Q: What does HSE06 give for molybdenum trioxide [#7]?
A: The computed bandgap is 3.5 eV.
Experimentally, MoO3 (orthorhombic alpha-MoO3, Pnma) has a band gap of 3.2 eV.

Q: What does r²SCAN give for Pd7Cu4Sn [P-3m1]?
A: The CIELAB lightness L* is 82, the redness (a*) is 1, the b* is 6 and the chroma in the CIE L*a*b* colour space is 6.

Q: What does r²SCAN give for Zn$_{3}$Cu$_{3}$Te$_{2}$O$_{12}$ [#199]?
A: The magnetization M is 0.0 μB/atom.

Task: estimate the r²SCAN result for TaPuCe$_{2}$N$_{6}$ [#14].
Answer: spontaneous magnetization 0.26 T

Q: What does r²SCAN give for Cu$_{3}$Pd$_{2}$La [#191]?
A: The N(E$_{F}$) is 0.23 per eV per atom.

Task: estimate the r2SCAN+rVV10 result for C$_{24}$H$_{32}$O$_{5}$ [#1].
Answer: hole effective mass at 12° from the normal to the bc plane 11 m₀ and hole mass m$_{h}$ at 8 degrees from [011] 35 m₀

Task: estimate the r²SCAN result for NbTa$_{3}$Ge$_{2}$C$_{2}$ [#156].
Answer: computed band-gap energy (incl. SOC) 0.00 eV

Task: estimate the r²SCAN result for RhCaP [#198].
Answer: shear modulus of elasticity 21.4 GPa, Young's modulus of elasticity 59.9 GPa, ν 0.40, crystal density 4.93 g/cm3, bulk modulus 101 GPa and universal anisotropy index A^U 3.7

Q: What does r²SCAN give for Pd$_{6}$Ba$_{2}$GeTe [#12]?
A: The reflectance at a wavelength of 450 nm is 48 %, the reflectance at a wavelength of 550 nm is 49 %, the reflectance at a wavelength of 633 nm is 47 % and the reflectance at a wavelength of 650 nm is 46 %.

Task: estimate the r²SCAN result for TaAu5 [C2/m].
Answer: plasma energy 4.59 eV, rms band velocity at the Fermi level 5.80 ×10⁵ m/s, ρ·λ 14.6 ×10⁻¹⁶ Ω m², lowest free-carrier plasma energy 3.28 eV, maximum plasma frequency 5.72 eV and product of resistivity and electron mean free path along the most favourable axis 9.34 ×10⁻¹⁶ Ω m²

Task: estimate the r²SCAN result for Pt$_{5}$GeSb [#123] (remark: metallic, and in good metals electrons carry most of the heat).
Answer: K/G 6.94, speed of sound (longitudinal) 3.79 km s⁻¹, S-wave velocity V$_{S}$ 1.32 km s⁻¹, average speed of sound 1.50 km s⁻¹, θ$_{D}$ 174 K and κ$_{L}$,min 0.54 W/mK

Q: What does r²SCAN give for PdCd$_{2}$Na$_{3}$O$_{6}$ [#12]?
A: The magnetization M is 0.1 μB/atom.

Task: estimate the r²SCAN result for Ga$_{16}$Co$_{3}$Zr$_{4}$ [#123].
Answer: Zr-site V$_{zz}$ 3.09 ×10²¹ V/m², EFG asymmetry parameter η at the Zr site 0.02, modulus of the zirconium nuclear quadrupole coupling e²Qq/h 13.1 MHz and max. NQR freq. (Zr) 3.94 MHz

Q: What does r2SCAN+rVV10 shifted to the HSE06 gap give for Mg3Si4O10(O2) [Cc]?
A: The E$_{onset}$ (direct absorption, α = 1/μm) is 5.66 eV, the computed absorption threshold measured from the band-gap energy is 0.14 eV, the E$_{onset}$ (direct absorption, α = 10/μm) is 8.94 eV, the coefficient of direct absorption for 589 nm light is 0.00 per μm and the ideal solar conversion efficiency of a 0.5 micron thick PV cell without phonon-assisted absorption is 0.0 %.

Task: estimate the r²SCAN result for Ru$_{5}$ZrHf$_{4}$ [#123].
Answer: σ$_{abs}$/V for a small spherical nanoparticle in water at λ = 400–700 nm 11 μm²/μm³ and σ$_{abs}$/V for a small spherical nanoparticle in water at λ = 700–1350 nm 4.7 μm²/μm³

Task: estimate the r2SCAN+rVV10 result for Ba$_{5}$GeBi$_{2}$ [#62].
Answer: compression modulus 25 GPa

Task: estimate the r²SCAN result for Ru$_{5}$Ta$_{4}$Mg [#123].
Answer: real dielectric function ε$_{1}$(633 nm) 14 and ε″(633 nm) 19

Q: What does r²SCAN give for PdRh$_{4}$Ti$_{5}$ [#47]?
A: The ΔE$_{f}$ is -0.7 eV/atom.

Q: What does r²SCAN give for SrAu2GaSn [P4/nmm]?
A: The computed bandgap is 0.0 eV.

Task: estimate the r2SCAN+rVV10 shifted to the HSE06 gap result for N2O4 [P21/c].
Answer: refractive index at 589 nm nearly normal to the ab plane 1.64, real part of the refractive index for E ∥ b at 589 nm 1.88 and index of refraction at 5° to the a-axis for a wavelength of 589 nm 1.96

Q: What does r²SCAN give for V$_{2}$TiAg$_{2}$S$_{6}$ [#12]?
A: The formation energy relative to the convex hull is 20 meV/atom, the cohesive energy is 4.39 eV/atom and the crystal density is 4.07 g/cm3.

Q: What does r²SCAN give for Ta$_{3}$O$_{6}$N [#8]?
A: The compression modulus is 214 GPa.

Q: What does r²SCAN give for Au$_{6}$Y$_{5}$Ca [#65]?
A: The bulk resistivity times mean free path along the axis where the product is largest is 16.0 ×10⁻¹⁶ Ω m².

Q: What does r²SCAN give for Sr6MnN5 [P63/mcm]?
A: The K/G is 2.07, the speed of sound (longitudinal) is 5.05 km s⁻¹, the S-wave velocity V$_{S}$ is 2.74 km s⁻¹, the average speed of sound is 3.06 km s⁻¹, the θ$_{D}$ is 332 K and the κ$_{L}$,min is 0.78 W/mK.

Q: What does r²SCAN give for PtCo [#12]?
A: The plasma energy is 6.04 eV, the rms band velocity at the Fermi level is 5.06 ×10⁵ m/s, the ρ·λ is 8.50 ×10⁻¹⁶ Ω m², the lowest free-carrier plasma energy is 5.53 eV, the maximum plasma frequency is 6.90 eV and the product of resistivity and electron mean free path along the most favourable axis is 6.32 ×10⁻¹⁶ Ω m².

Task: estimate the r2SCAN+rVV10 result for AuLaSrTeSe$_{2}$ [#63].
Answer: conduction-band effective mass 0.82 m₀

Task: estimate the r2SCAN+rVV10 result for VCr$_{2}$Na$_{2}$Te$_{6}$ [#12].
Answer: Na-site V$_{zz}$ -0.25 ×10²¹ V/m², EFG asymmetry parameter η at the Na site 0.13, modulus of the sodium nuclear quadrupole coupling e²Qq/h 0.622 MHz, max. NQR freq. (Na) 0.312 MHz, Cr-site V$_{zz}$ -0.72 ×10²¹ V/m² and EFG asymmetry parameter η at the Cr site 0.35

Task: estimate the r2SCAN+U result for Ru-1212 [#123].
Answer: 5d orbital population per Gd atom (occupied states) 1.2, occupied Gd 5d band center relative to the valence band maximum -3.34 eV, 4f orbital population per Gd atom (occupied states) 7.1, occupied Gd 4f band center relative to the valence band maximum -2.95 eV, 3d orbital population per Cu atom (occupied states) 9.2 and occupied Cu 3d band center relative to the valence band maximum -3.72 eV

Q: What does r²SCAN give for Co$_{3}$Fe [#123]?
A: The volume is 11 Å^3/atom.

Task: estimate the r²SCAN result for SrCaB12 [P4/mmm].
Answer: real dielectric function ε$_{1}$(633 nm) 10 and ε″(633 nm) 0.14

Task: estimate the r²SCAN result for InPt$_{2}$Ge$_{2}$ [#12].
Answer: elastic constant C$_{11}$ 143 GPa, elastic constant C$_{12}$ 89.3 GPa, elastic constant C$_{13}$ 98.0 GPa, elastic constant C$_{22}$ 262 GPa, elastic constant C$_{23}$ 72.9 GPa and elastic constant C$_{33}$ 201 GPa

Q: What does r²SCAN give for Ga$_{2}$Ni [#225]?
A: The compression modulus is 123 GPa.